Calculated properties

DFT (PBEsol) predicts that La2Si2O7 (lanthanum pyrosilicate) in P21/m (under biaxial strain of +1.5% in the (001) plane) (remark: without LO-TO splitting) has a highest Γ-point phonon frequency of 987 1/cm.
DFT (PBEsol) gives Ba2SnRuO6 in Fm-3m (remark: without LO-TO splitting) a highest Γ-point phonon frequency of 724 1/cm.
PET-OMat-S (machine-learned potential) gives SiGe in Pmma (+1% biaxial strain in the (001) plane) (remark: without LO-TO splitting) a highest Γ-point phonon frequency of 463 1/cm. Experimentally, Si0.5Ge0.5 (diamond-type random alloy, Fd-3m) has a highest zone-centre phonon of 490 cm⁻¹ (film, 300 K, Raman scattering).
CHGNet 0.3.0 (machine-learned potential) gives LaHg2 in P6/mmm (remark: without LO-TO splitting) a highest Γ-point phonon frequency of 78 1/cm.
DFT (PBEsol) predicts that K2CdZnBi2 in P-6m2 (remark: without LO-TO splitting) has a highest Γ-point phonon frequency of 162 1/cm.
DFT (PBE) predicts that rocksalt lanthanum monoarsenide (remark: without LO-TO splitting) has a highest Γ-point phonon frequency of 121 1/cm.
GFN1-xTB (tight binding) gives CaF2-type cobalt disilicide (at 12 GPa) (remark: without LO-TO splitting) a highest Γ-point phonon frequency of 392 1/cm.
MACE-MPA-0 (machine-learned potential) gives EuBaHfTiO6 in F-43m (remark: without LO-TO splitting) a highest Γ-point phonon frequency of 772 1/cm.
PET-MAD-S 1.6 (machine-learned potential) predicts that Ti2MoPtSi4 in Pm (remark: without LO-TO splitting) has a highest Γ-point phonon frequency of 441 1/cm.
DFT (LDA) gives Cd2AsBr in R3m (remark: without LO-TO splitting) a highest Γ-point phonon frequency of 219 1/cm.
PET-OMat-S (machine-learned potential) predicts that Al2B2N3Sb in P3m1 (remark: without LO-TO splitting) has a highest Γ-point phonon frequency of 963 1/cm.
MACE-MPA-0 (machine-learned potential) predicts that Nb2O5 (diniobium pentoxide) in Pmmn (remark: without LO-TO splitting) has a highest Γ-point phonon frequency of 931 1/cm. When Nb2O5 (H, P2/m) is measured, the highest zone-centre phonon is 995 cm⁻¹ (298 K).
AM05 predicts that zincblende cadmium monosulfide (+2% strain applied along the [111] axis) (remark: without LO-TO splitting) has a highest Γ-point phonon frequency of 233 1/cm. Experimentally, CdS (F-43m) has a highest zone-centre phonon of 246 cm⁻¹ (film, 4.1 nm, 100 K, in situ resonant Raman).
DFT (r2SCAN) gives SrSi2 (strontium disilicide) in P-3m1 (remark: without LO-TO splitting) a highest Γ-point phonon frequency of 416 1/cm.
SevenNet-l3i5 (machine-learned potential) predicts that Ga2AlAs3 in Imm2 (under biaxial strain of +2% in the (001) plane) (remark: without LO-TO splitting) has a highest Γ-point phonon frequency of 316 1/cm.
PET-OMat-S (machine-learned potential) gives TaNb3P4 in C2/m (remark: without LO-TO splitting) a highest Γ-point phonon frequency of 408 1/cm.
EAM (force field) gives alpha-zirconium in P63/mmc (uniaxial ε_[0001] = +1%, ε_⊥ = 0) (remark: without LO-TO splitting) a highest Γ-point phonon frequency of 181 1/cm.
BLYP predicts that Pd2Si (dipalladium silicide) in Fm-3m (+1.5% biaxial strain parallel to (001), zero out-of-plane strain) (remark: without LO-TO splitting) has a highest Γ-point phonon frequency of 249 1/cm.
DFT (PBE) predicts that RuAl2 in I4/mmm (uniaxial ε_[100] = -1.5%, ε_⊥ = 0) (remark: without LO-TO splitting) has a highest Γ-point phonon frequency of 444 1/cm.
PET-OMat-S (machine-learned potential) predicts that Cd2SeTe in P3m1 (under biaxial strain of -1.5% in the (0001) plane) (remark: without LO-TO splitting) has a highest Γ-point phonon frequency of 165 1/cm.
DFT (PBE) predicts that cubic mercury(II) telluride in F-43m (remark: without LO-TO splitting) has a highest Γ-point phonon frequency of 98 1/cm. In the lab, HgTe (zinc blende, F-43m) shows a highest zone-centre phonon of 116 cm⁻¹ (film, 1.5 K, resonant Raman scattering).
PET-OMat-S (machine-learned potential) predicts that Zn4SnSiO8 in I-4 (remark: without LO-TO splitting) has a highest Γ-point phonon frequency of 823 1/cm.
DFT (LDA) gives alpha-SnO in P4/nmm (+0.8% biaxial strain in the (100) plane) (remark: without LO-TO splitting) a highest Γ-point phonon frequency of 471 1/cm.
SevenNet-l3i5 (machine-learned potential) gives CeHgSn in P63mc (remark: without LO-TO splitting) a highest Γ-point phonon frequency of 112 1/cm.